Calculated properties

Li₄AgBr₅ (I4/mmm) (2 GPa) was studied in PBE, where its volume equals 21 Å³ per atom.
BaCaTi2O6 (Imm2) was studied in rigid-ion Morse (force field) (remark: doubtful), where its longitudinal speed of sound in a polycrystal equals 7.656 km/s, its transverse speed of sound in a polycrystal equals 4.349 km/s and its elastic Debye temperature equals 626.0 K.
ordered Mg₀.₃₇₅Cd₀.₃₇₅Zn₀.₂₅O (Pmm2) ((001) plane strained biaxially by -3%) was studied in MACE-MPA-0 (machine-learned potential), where its energy relative to the unstrained cell equals 15.57 meV/atom and its mean in-plane stress, positive in tension equals -7.555 GPa.
Ga₃As₂Sb (I4̄m2) was studied in HSE03, where its calculated smallest direct gap equals 0.732 eV.
vanadium(III) chloride (VCl₃) (R3̄) ((0001) plane strained biaxially by +1.5%) was studied in rVV10 (remark: not the ground state), where its volume equals 23 Å³ per atom. As measured, unstrained VCl3 (R-3) has a volume of 22.62 Å³/atom (diffraction).
Within PET-OMAD-S+D3(BJ) (machine-learned potential), ordered W₀.₅Mo₀.₅SSe (P6̄m2) ((0001) plane strained biaxially by -1%) is found to have a lowest optical phonon at the zone centre (negative if imaginary) of 36.91 cm⁻¹.
Within PBE, zinc indium selenide (ZnIn₂Se₄) (Fd3̄m) is found to have a calculated band gap of 0.2 eV. Experimentally, ZnIn2Se4 (phase not stated) has a band gap of 1.82 eV (one of three discrepant reported values).
Within MACE-MPA-0 (machine-learned potential), Mn₃Co₆Ga₂Si (I4/mmm) ((001) plane strained biaxially by +1%) is found to have a volume of 12 Å³ per atom.
Within revPBE, Al₃BN₄ (Pm) (4 GPa) is found to have a calculated band gap of 4.4 eV.
Hf₂WVO₈ (Cmmm) was studied in WC, where its formation energy equals -3.0 eV per atom.
WC-type vanadium nitride was studied in PET-OMat-S (machine-learned potential), where its shear modulus (Hill average) equals 258.6 GPa, its Young's modulus (Hill average) equals 621.5 GPa, its elastic constant C11 equals 680.9 GPa, its elastic constant C12 equals 155.0 GPa, its elastic constant C13 equals 147.8 GPa and its elastic constant C33 equals 884.0 GPa. Experimentally, VN (NaCl type, Fm-3m) has a shear modulus of 142 GPa. Experimentally, VN (cubic, Fm-3m) has a Young's modulus of 380 GPa (298 K).
BaLaFe₂O₆ (Fm3̄m) (-1% axial strain in the [111] direction) was studied in SevenNet-l3i5 (machine-learned potential), where its volume equals 13 Å³ per atom.
ordered Ga₀.₅Al₀.₅N (Pmn2₁) (6 GPa) was studied in GW (G₀W₀@PBEsol), where its calculated smallest direct gap equals 4.651 eV.
Within PBE, HfZr3Se8 (R-3m) is found to have a volume of 24 Å³ per atom.
Ti4SSe7 (Pm) was studied in PBE+D3(BJ), where its density of states within about 0.4 eV of the Fermi level equals 0.406 states/eV per atom.
PdNiGe₂ (Pmn2₁) ((010)-plane biaxial strain: -2.4%, cell clamped out of plane) was studied in optB86b-vdW, where its density of states within about 0.2 eV of the Fermi level equals 0.265 states/eV per atom, its energy relative to the unstrained cell equals 16.55 meV/atom and its mean in-plane stress, positive in tension equals -7.665 GPa.
Within PBE+D3(BJ), Mo3ReS5Se3 (Pm) (+2% uniaxial strain along [010]) is found to have a longest distance from Re to its first shell of neighbours of 2.504 Å and a mean transverse strain of -0.463 %.
Within PBEsol, gallium antimonide (GaSb) (at the lattice parameters of GaBi) is found to have a bulk modulus of 30 GPa. When unstrained GaSb (zincblende, F-43m) is measured, the bulk modulus is 56 GPa.
Within PBE, La₂Ag₄CaCd (P4/mmm) is found to have a lowest optical phonon at the zone centre (negative if imaginary) of 14.31 cm⁻¹.
Within MS2, α-gallium oxide is found to have a calculated smallest direct gap of 3.123 eV. Experiment gives it a smallest direct gap of 5.32 eV (corundum).
LuRu3C (Pm-3m) (-1.2% biaxial strain in the (110) plane) was studied in PBEsol, where its density of states within about 0.2 eV of the Fermi level equals 0.711 states/eV per atom, its energy relative to the unstrained cell equals 6.280 meV/atom and its mean in-plane stress, positive in tension equals -6.080 GPa.
ordered Sn₀.₂Si₀.₈C (R3m) (3 GPa) was studied in PBE, where its lattice constant a equals 3.177 Å, its lattice constant c equals 39.22 Å, its density equals 4.229 g/cm³, its mean distance to the nearest neighbour equals 1.901 Å, its shortest distance from C to its first shell of neighbours equals 1.842 Å and its longest distance from C to its first shell of neighbours equals 2.058 Å.
Fe3Ni3Se4 (Cm) was studied in PBE (remark: doubtful: it includes the strain energy of another functional's geometry), where its formation energy equals -0.1 eV per atom.
MoHf2C3 (P63mc) was studied in PET-OMat-S (machine-learned potential), where its lowest optical phonon at the zone centre (negative if imaginary) equals 47.92 cm⁻¹.